First-principles data

r2SCAN+rVV10 run on Sr2CaAs2 [Ibam] finished: r.m.s. amplitude of vibration of arsenic parallel to the a axis at 298 K = 0.109 Å, u_rms(As) along b at 298 K = 0.102 Å, root-mean-square displacement of arsenic along the c axis at 298 K = 0.119 Å
r2SCAN run on TiO2-II [Pbcn], at 300 K finished: a-axis lattice thermal conductivity of a single 100 nm grain = 5.9 W/m·K, intragranular κ_lat along the b axis (grain size 100 nm) = 4.1 W/m·K, intragranular κ_lat along the c axis (grain size 100 nm) = 6.9 W/m·K
r2SCAN and r2SCAN+rVV10 run on orthorhombic TlPbI3 [Cmcm] finished: εs = 20.5; vs experiment: static permittivity = 35 (CaIrO3 type, single crystal)
r2SCAN run on rhombohedral Y3RhO6 [R-3] finished: root-mean-square displacement of yttrium along the c axis at 298 K = 0.073 Å, rms vibrational amplitude of yttrium in a direction perpendicular to c at 298 K = 0.064 Å, root-mean-square displacement of rhodium along the c axis at 298 K = 0.061 Å, rms vibrational amplitude of rhodium in a direction perpendicular to c at 298 K = 0.054 Å, root-mean-square displacement of oxygen along the c axis at 298 K = 0.084 Å, rms vibrational amplitude of oxygen in a direction perpendicular to c at 298 K = 0.075 Å
r2SCAN run on NbNiIn [F-43m] finished: avg. on-site spring constant k of Nb = 184 N/m, avg. on-site spring constant k of Ni = 173 N/m, avg. on-site spring constant k of In = 175 N/m
r2SCAN run on mullite-type Bi2Al4O9 finished: r.m.s. amplitude of vibration of bismuth parallel to the a axis at 298 K = 0.065 Å, u_rms(Bi) along b at 298 K = 0.061 Å, root-mean-square displacement of bismuth along the c axis at 298 K = 0.078 Å, r.m.s. amplitude of vibration of aluminum parallel to the a axis at 298 K = 0.064 Å, u_rms(Al) along b at 298 K = 0.063 Å, root-mean-square displacement of aluminum along the c axis at 298 K = 0.060 Å
HSE06 run on monoclinic TaCl4 [C2/m] finished: optical dielectric constant = 3.92, n = 1.98, Δn = 0.478, R (below Eg) = 0.108, optical polarizability = 14.3 Å³ per formula unit
r2SCAN run on tetragonal Ba4Sn3O10 [I4/mmm] finished: atomic volume = 15.1 Å3/atom
HSE06 run on defect chalcopyrite ZnIn2Se4 finished: optical dielectric constant = 6.56, n = 2.56, Δn = 0.002, R (below Eg) = 0.192, optical polarizability = 29.1 Å³ per formula unit; vs experiment: ZnIn2Se4 (I-4): electronic permittivity = 6.84 (film, nanostructure, transmittance and reflectance)
r2SCAN run on Y2Si3O3N4 [P-421m] (remark: without LO-TO splitting) finished: highest optical phonon frequency at Γ = 1076 cm-1
r2SCAN run on Sr2Zn2O2TeSe [P3m1] finished: εs = 10.8
r2SCAN run on tetragonal Rb2CuCl4·2H2O [P42/mnm] (remark: has imaginary modes) finished: most negative phonon frequency = -44 cm-1, maximum phonon wavenumber = 3438 cm-1, maximum ωLO(Γ) = 3438 cm-1
r2SCAN+U run on monoclinic KCr3O8 [C2/m] finished: energy above hull (E_hull) = 0.0 meV atom⁻¹, calculated density = 3.02 g/cm3
r2SCAN and HSE06 run on Cu2MgF6 [Pnnm] finished: εs = 5.7
r2SCAN and r2SCAN+U run on rhombohedral CoAl3O6 [R3] (remark: signs depend on the cell's orientation) finished: electronic contribution to the Pockels coefficient r33 = -2.20 pm/V, electronic contribution to the Pockels coefficient r13 = -0.03 pm/V, electronic contribution to the Pockels coefficient r11 = -0.72 pm/V, electronic contribution to the Pockels coefficient r22 = 0.93 pm/V, electronic contribution to the Pockels coefficient r41 = 0.00 pm/V, electronic contribution to the Pockels coefficient r51 = -0.03 pm/V
r2SCAN run on CrB-type ScSi finished: S11 at 0 K = 6.84 1/TPa, S22 at 0 K = 4.35 1/TPa, S33 at 0 K = 5.55 1/TPa, S12 at 0 K = -0.99 1/TPa, S13 at 0 K = -2.30 1/TPa, S23 at 0 K = -0.28 1/TPa